| Crystal | Space group | Method | Result | experimental value |
|---|---|---|---|---|
| LaScO3 | R3c | hybrid DFT (HSE06) | calculated band gap with SOC 5.96 eV; energy relative to the most stable decomposition products 23 meV per atom | LaScO3 (Pnma): band gap 6.0 eV (onset of optical conductivity) |
| Ca26CdC27Se9 | P3m1, #156 | B3LYP | calculated band gap with SOC 2.32 eV; ρ 2.96 g/cm^3; energy relative to the most stable decomposition products 116 meV per atom | - |
| Y12AuNb3O28 | P2 | hybrid DFT (HSE06) | calculated band gap with SOC 2.96 eV; ρ 5.71 g/cm^3; energy relative to the most stable decomposition products 29 meV per atom | - |
| LiTlMg2Zn4S8 | P-4, #81 | hybrid DFT (HSE06) | calculated band gap with SOC 2.61 eV | - |